Calculated properties

HSE06 gives BaEu2NiO5 in Immm a total magnetic moment per atom of 1.6 μB/atom. PBEsol predicts that the (101) surface plane of tetragonal copper arsenide (Cu4As) in I4/m (slab thickness = 9.3 Å) has a surface energy γ of 1.3 J/m2. PBEsol+DMFT predicts that tetragonal Ir4Ni intermetallic in I4/m has a largest persistent d-electron local moment in the paramagnet of 0.177 μB, a largest equal-time local magnetic moment of any d shell of 1.063 μB and a quasi-particle mass in units of the bare band mass of 1.176. PBEsol gives the (010) surface of BaRh2In5 in Immm (7.8 Å film) an electronic density of states near the Fermi level (within about 0.2 eV) of 0.627 states/eV per atom. EAM (force field) predicts that tetragonal Ta2W3 intermetallic in P4/mmm has a compression modulus of 255 GPa. HSE06 predicts that the (11-20) surface of MgV4AlC2 in P-6m2 (5.8 Å film) (remark: doubtful: it includes the strain energy of another functional's geometry) has a surface energy γ of 2.7 J/m2. DD-PBE0 predicts that orthorhombic BaS2O in Aea2 has a calculated bandgap of 3.0 eV. r2SCAN gives the (11-20) surface plane of trigonal BaCuTeO6 in P312 (slab thickness = 10.3 Å) a conduction band minimum below the vacuum level of 6.9 eV. r2SCAN predicts that Mn2FeAs in F-43m (remark: doubtful) has a total magnetic moment per atom of 0.8 μB/atom. SCAN+rVV10 gives indium on the gallium site (In_Ga) (site 3 of 3) in monoclinic Ga3AlAs2Sb2 in Pm (1 of 12 replaced) a calculated E_gap (HOMO-LUMO) of 0.000 eV. PBEsol predicts that the (0001) surface of Au3ZnSn3 in R-3 (11.5 Å film) has a work function Φ of 4.5 eV. HISS gives Ta7NbN4 in P3m1 an electronic density of states near the Fermi level (within about 0.4 eV) of 0.341 states/eV per atom. r2SCAN predicts that germanium on the aluminum site (Ge_Al) in hexagonal beryllium lanthanum aluminum sulfide (BeLa3AlS7) in P6_3 (1 of 4 replaced) has a calculated width of the largest electronic gap close to E_F of 1.701 eV and a calculated E_gap (HOMO-LUMO) of 0.284 eV. r2SCAN predicts that a neutral oxygen self-interstitial (O_i) in cubic perovskite SrFeO3 in Pm-3m (35-atom simulation cell, with respect to the elemental phases) has a defect formation enthalpy ΔH_f of 2.1 eV. rev-vdW-DF2 gives trigonal CrTe3Se8 in P-3m1 a single-crystal elastic constant C13 of 23.26 GPa, a single-crystal elastic constant C33 of 31.92 GPa, a single-crystal elastic constant C44 of 15.00 GPa, a largest single-site spin moment (m_max) of 2.511 μB, a mixing enthalpy with respect to P-3m1 TeSe2 and P-3m1 CrSe2 of 20.79 meV/atom and a ν (Hill average) of 0.278. r2SCAN gives monoclinic Cd3Zn3Te4Se2 in Cm a m_e* of 0.10 m₀. HSE06 gives neutral oxygen at an interstitial site (O_i) in tetragonal CaAuBi2 intermetallic in P4/nmm (supercell size: 32 atoms) an electronic density of states near the Fermi level (within about 0.4 eV) of 0.424 states/eV per atom. LDA predicts that rock salt PuBi (remark: not the ground state) has an electronic density of states near the Fermi level (within about 0.4 eV) of 3.914 states/eV per atom, a spin polarization near E_F of 93.13 % and a largest single-site spin moment (m_max) of 4.882 μB. Experiment gives it an ordered moment of 0.5 μB (for Pu). r2SCAN+rVV10 predicts that a neutral barium vacancy (V_Ba) (12-fold site) in orthorhombic barium tin oxide (Ba3SnO) in Imma (30-atom simulation cell, with respect to the elemental phases) has a defect formation enthalpy ΔH_f of 2.1 eV. PBEsol predicts that the (11-20) surface of Ba2PdCuP2 in P-6m2 (4.2 Å film) has a surface energy γ of 0.8 J/m2. PBEsol predicts that F substituting for O (site 6 of 8) in HfTi2GeO8 in Pmm2 (1 in 32) has a ΔE_sub of -0.3 eV. PBEsol gives a neutral aluminum antisite on the gallium site (Al_Ga) in orthorhombic indium gallium aluminum nitride (InGa2Al5N8) in C222 (32-atom simulation cell, with respect to the elemental phases) a defect formation enthalpy ΔH_f of -1.7 eV. GW (G0W0 from r2SCAN) predicts that O substituting for F in α-AlF3 in R-3c (1 in 24) has a calculated E_gap (HOMO-LUMO) of 6.503 eV. HSE06 gives the (001) surface plane of monoclinic cesium sodium magnesium oxide (CsNaMgO2) in C2/c (slab thickness = 9.7 Å) a conduction band minimum below the vacuum level of 1.2 eV. PET-OMat-S (machine-learned potential) gives the (110) surface of Ta2VFe in P4/mmm (4.3 Å film) a surface energy γ of 2.3 J/m2. r2SCAN predicts that the (100) surface plane of tetragonal LaAu2Ag2 intermetallic in I4/mmm (slab thickness = 8.0 Å) has a surface energy γ of 1.1 J/m2. vdW-DF3-opt2 predicts that purple plague (AuAl2) in Fm-3m has an electronic density of states near the Fermi level (within about 0.4 eV) of 0.300 states/eV per atom. PBEsol predicts that IrNi5Zn4 in P4/mmm has a frequency of the lowest Γ-point optical mode (negative values denote imaginary frequencies) of 59.28 cm^-1. vdW-DF-cx gives orthorhombic Ag2In4AsPTe4 in C222 a heat of formation of -0.2 eV/atom. HSE12s predicts that rhombohedral lanthanum yttrium phosphide (LaYP2) in R-3m has an electronic density of states near the Fermi level (within about 0.4 eV) of 0.065 states/eV per atom. rev-vdW-DF2 predicts that iodine on the tellurium site (I_Te) (site 1 of 3) in monoclinic zirconium telluride (ZrTe3) in P2_1/m (1 of 24 replaced) (remark: doubtful: it includes the strain energy of another functional's geometry) has a ΔE_sub of -0.4 eV. r2SCAN gives the (001) surface of SrIr4In6 in I-42m (5.0 Å film) a surface energy γ of 1.4 J/m2.